Calculated properties

## Sc2GaN3 in I4/mmm, -1.2% uniaxial strain along [001]
GGA-PBEsol results
mean transverse normal strain: 0.353 %

## TaNbW2 in P2/m, -3% uniaxial strain along [100]
PET-MAD-S 1.6 (machine-learned potential) results
cell volume per atom: 17 Å^3/atom

## CoNi4Cu5 in P-6m2, -0.75% biaxial strain in the (0001) plane
GGA-PBEsol results
remark: doubtful
cell volume per atom: 11 Å^3/atom

## sodium tetrathiostannate (Na4SnS4) in P-421c, +2% uniaxial strain along [110]
r²SCAN results
harmonic average of the effective mass of holes over crystal directions: 1.148 mₑ

## Co5B2P in I4/mcm
GGA-PBE results
heat of formation: -0.4 eV per atom

## nitratine (sodium nitrate) in R-3c, at 6 GPa
r²SCAN results
remark: doubtful
electron effective mass: 2.80 mₑ

## In3GaNSb3 in Amm2
PET-MAD-S 1.6 (machine-learned potential) results
bulk modulus: 54 GPa

## HfZrS2Se2 in P1, P1 order with 50% unlike pairs
GGA-PBE results
remark: doubtful: it includes the strain energy of another functional's geometry
heat of formation: -1.1 eV per atom

## M'-yttrium tantalate in P2/c
PET-OMAD-S (machine-learned potential) results
cell volume per atom: 12 Å^3/atom
observed: volume = 12.22 Å³/atom (diffraction)

## Sc2BiAlO6 in R3
PBEsol0 results
calculated direct band gap: 4.364 eV

## HfVTi2O8 in Cmm2
optB86b-vdW results
remark: doubtful
spin polarization near the Fermi level: 91.60 %

## paraelectric lithium niobate, +3% biaxial strain in the (0001) plane, other dimensions held
rev-vdW-DF2 results
E_strained − E_unstrained: 19.93 meV/atom
mean in-plane stress σ∥ (positive = tensile): 8.583 GPa

## Ti2Ni in Fd-3m, -1.2% uniaxial strain along [001]
GGA-PBEsol results
density of states within about 0.4 eV of the Fermi energy: 1.461 states/eV per atom
E_strained − E_unstrained: 0.808 meV/atom
uniaxial stress (+ tensile, − compressive): -1.335 GPa

## HgIn2As2Br2 in C2, +3.38% shear strain between [001] and [010]
GGA-PBE results
electron effective mass: 0.29 mₑ

## GaN in P63/mmc, started as P63/mmc
DFT-LDA results
calculated energy gap: 1.6 eV
observed: GaN (adamantine): band gap = 3.4 eV (300 K)

## SnGe in P-6m2, +3% biaxial strain in the (11-20) plane, other dimensions held
LAK results
density of states within about 0.2 eV of the Fermi energy: 0.014 states/eV per atom

## perovskite strontium cobaltite, +0.5% biaxial strain in the (001) plane
RPBE results
density of states within about 0.2 eV of the Fermi energy: 0.699 states/eV per atom
spin polarization near the Fermi level: -75.55 %
largest on-site spin moment: 1.761 μ_B
observed: unstrained SrCoO3 (cubic perovskite, Pm-3m): ordered moment = 2.1 μB (polycrystal, for Co, electrochemical synthesis)

## MnFePtNi9 in P4mm
GGA-PBEsol results
magnetic moment: 1.0 Bohr magnetons per atom

## Fe7Co in Pmmm
GGA-PBE results
remark: doubtful
magnetic moment: 0.4 Bohr magnetons per atom

## TlO4I in F-43m
r²SCAN results
electron effective mass: 1.04 mₑ

## NbTiV2O8 in Pm
GGA-PBE results
density: 4.734 g cm⁻³
avg. NN distance rNN: 1.932 Å
lattice parameter a: 4.665 Å
unit-cell edge length b: 2.975 Å
c-axis length: 9.370 Å
cell angle beta (conventional cell): 90.97 deg

## Mg2ZrSnO6 in P4/mmm
LDA (VWN) results
remark: doubtful
harmonic average of the effective mass of holes over crystal directions: 1.416 mₑ

## CdZnGe2O6 in R3
MACE-MPA-0 (machine-learned potential) results
cell volume per atom: 11 Å^3/atom

## Ta2NbCo9 in P4/mmm, +0.75% uniaxial strain along [110]
GGA-PBE results
mean transverse normal strain: -0.186 %

## NbMoTe4, 2D slab
PET-OMat-S (machine-learned potential) results
heat of formation: -0.4 eV per atom

## Hf3Si4N7 in Immm
GGA-PBE results
density: 8.909 g cm⁻³
avg. NN distance rNN: 1.969 Å
lattice parameter a: 2.805 Å
unit-cell edge length b: 4.475 Å
c-axis length: 22.16 Å
mean distance d_avg of the 6 nearest atoms from the Si site: 2.038 Å

## GeO2 in C2221, -2% biaxial strain in the (001) plane
GGA-PBEsol results
cell volume per atom: 16 Å^3/atom
observed: unstrained GeO2 (P42/mnm): volume = 9.20 Å³/atom (diffraction)

## Co2Ni2GeSi3 in Pm, +3% biaxial strain in the (001) plane
SevenNet-0 (machine-learned potential) results
cell volume per atom: 12 Å^3/atom

## tin nitride (Sn3N4) in I-43d
PET-OMAD-S (machine-learned potential) results
remark: without LO-TO splitting
maximum zone-center phonon frequency (no LO-TO splitting): 699 1/cm

## YVF7 in P21/m
PBE+U results
largest on-site spin moment: 0.990 μ_B

## Sr3ZrTi2O9 in P-3m1, +2.25% shear strain between [11-20] and [0001]
optB88-vdW results
electron effective mass: 0.62 mₑ

## Li2PdGa in F-43m
GGA-PBEsol results
remark: without LO-TO splitting
maximum zone-center phonon frequency (no LO-TO splitting): 428 1/cm